Computed values

r2SCAN meta-GGA predicts that LiPd in P-6m2 (remark: without LO-TO splitting) has a highest phonon wavenumber at q = 0 (without LO–TO splitting) of 396 cm⁻¹.
GGA-PBE gives hcp La in P63/mmc (-0.75% biaxial strain in the (10-10) plane) a calculated band-gap energy of 0.00 eV. Experimentally, unstrained La (Fm-3m) has a band gap of 0 eV (a metal, no gap).